formula; space group; lab value; method; result
Sb2O2BrCl; Pm; -; HSE06; calculated smallest valence-to-conduction band separation at the same k-point 3.12 eV
LiBePdBr5; C2/m; -; HSE06; calculated smallest valence-to-conduction band separation at the same k-point 2.23 eV
KNa2Cu3P2; R-3m; -; HSE06; calculated smallest valence-to-conduction band separation at the same k-point 1.35 eV
BaAl2TeBr6; P1; -; r2SCAN+rVV10; calculated smallest valence-to-conduction band separation at the same k-point 4.02 eV
Cs2BaHg2F4; C2/m; -; HSE06; calculated smallest valence-to-conduction band separation at the same k-point 1.70 eV
AgSbS2 (silver antimony disulfide); C2/c; AgSbS2 (miargyrite, monoclinic, Cc): band gap 1.72 eV (powder, diffuse reflectance spectroscopy); HSE06; calculated smallest valence-to-conduction band separation at the same k-point 1.04 eV
InI (indium monoiodide); Pm-3m; -; r2SCAN+rVV10; calculated smallest valence-to-conduction band separation at the same k-point 1.37 eV
WMoTe4; P-6m2; -; HSE06; calculated smallest valence-to-conduction band separation at the same k-point 1.27 eV
K2LiAlH3F3; R3m; -; HSE06; calculated smallest valence-to-conduction band separation at the same k-point 5.96 eV
Na2TiO3; C2/m; Na2TiO3 (phase not stated): density 3.19 g/cm³; HSE06; "calculated smallest valence-to-conduction band separation at the same k-point 5.02 eV; theoretical density 3.60 g/cm³; decomposition energy (negative if stable) 32 meV atom⁻¹"
RbHSO4 (rubidium hydrogen sulphate); P1; RbHSO4 (rhombic): density 2.892 g/cm³ (289 K); HSE06; "calculated smallest valence-to-conduction band separation at the same k-point 7.12 eV; theoretical density 2.74 g/cm³; decomposition energy (negative if stable) 10 meV atom⁻¹"
BaBe2N2; I4/mcm; -; HSE06; calculated smallest valence-to-conduction band separation at the same k-point 2.38 eV
Cs2TiO2F2; Cm; -; HSE06; calculated smallest valence-to-conduction band separation at the same k-point 5.14 eV
Ba2CrN3; P-1; -; r2SCAN+rVV10; calculated smallest valence-to-conduction band separation at the same k-point 0.76 eV
SrTa2O2Cl8; P4/nnc; -; HSE06; "calculated smallest valence-to-conduction band separation at the same k-point 4.09 eV; calculated SOC-corrected band gap 3.92 eV"
MoO2Cl2·H2O; Pmn21; -; HSE06; calculated smallest valence-to-conduction band separation at the same k-point 3.49 eV